Calculated properties

We ran PBE on ordered Sn₀.₇₅Ge₀.₂₅O₂ (Cmmm) and found that its electron effective mass m* is 0.16 m_0.

When ordered GeS₀.₂Se₀.₂Te₀.₆ (Cm) (uniaxially strained by +3% along [010]) is calculated with PBE, the electron effective mass m* is 0.19 m_0.

We ran SCAN on C₂K₂Pt (P3̄m1) (+1.8% [112̄0]/[11̄00] shear strain) (remark: doubtful) and found that its electron effective mass m* is 0.22 m_0.

When GeO₆Si₂ (C222) (uniaxially strained by +1% along [001]) is calculated with GLLB-SC, the electron effective mass m* is 0.61 m_0.

We ran r2SCAN+D3(BJ) on CuI (P3m1) ((0001) plane strained biaxially by -1%) and found that its electron effective mass m* is 0.24 m_0. In experiments on unstrained CuI (F-43m), the electron mass is 0.3 m_e (quoted handbook value).

We ran PBE on Hf₂KO₆Y (Fm3̄m) and found that its electron effective mass m* is 0.54 m_0.

We ran GFN1-xTB (tight binding) on ordered W₀.₅Mo₀.₅S₁.₅Se₀.₅ (P3m1) (+3% axial strain along [11̄00] at fixed cross-section) and found that its electron effective mass m* is 0.93 m_0.

We ran LDA on ZrTiO4 (I-4m2) (+1% biaxial strain in the (001) plane) and found that its electron effective mass m* is 0.68 m_0.

When cubic PbZrO3 (Pm-3m) is calculated with PBEsol, the electron effective mass m* is 0.27 m_0.

When SrSi6N8 (Imm2) is calculated with PBEsol (remark: doubtful: the result may have an error that comes from the set-up or the analysis), the electron effective mass m* is 1.58 m_0.

When Mg3Hg3Se5S (Cm) is calculated with PBE, the electron effective mass m* is 0.05 m_0.

We ran optB88-vdW on a sheet of Sb2S3 and found that its electron effective mass m* is 0.21 m_0.

When cubic perovskite CsF₃Mg is calculated with PBE+D3(BJ), the electron effective mass m* is 0.44 m_0.

We ran PBE+D3(BJ) on ordered In₀.₇₅Ga₀.₂₅Te (P3m1) ((0001) plane strained biaxially by -2%) (remark: doubtful) and found that its electron effective mass m* is 0.31 m_0.

When LaYAl2O6 (R32) (-3% biaxial strain in the (10-10) plane) is calculated with PBE (remark: doubtful: the cells may differ in a second way, such as a distortion that only some of them made, so their differences needn't come from the stated change), the electron effective mass m* is 0.94 m_0.

We ran r2SCAN on CdPbSe₂ (R3̄m) (+3% biaxial (0001) strain at constant perpendicular cell length) and found that its electron effective mass m* is 0.20 m_0.

We ran LDA on Na₂O₂Zn (Ibam) and found that its electron effective mass m* is 0.29 m_0.

When MgO₆Sn₅ (P3m1) is calculated with BLYP (remark: doubtful), the electron effective mass m* is 0.73 m_0.

When Pb₆SSe₂Te₃ (C2/m) is calculated with PBEsol (remark: doubtful), the electron effective mass m* is 0.12 m_0.

We ran PBE on LiNbO3-type LiO₃Ta (remark: doubtful) and found that its electron effective mass m* is 1.01 m_0.

When wurtzite AlSb (P63mc) (-4.5% biaxial strain in the (0001) plane, other dimensions held) is calculated with PBE, the electron effective mass m* is 0.28 m_0. In the lab, unstrained AlSb (zincblende, F-43m) shows an electron mass of 0.39 m_e.

We ran PBEsol on ordered ZnGa₀.₅In₁.₅O₄ (Cm) and found that its electron effective mass m* is 0.14 m_0.

When ZnCd2F2Br4 (P4/mmm) is calculated with LDA, the electron effective mass m* is 0.24 m_0.

When Ta2O5 (Pmmn) (-1% uniaxial strain along [001]) is calculated with PBEsol, the electron effective mass m* is 0.40 m_0.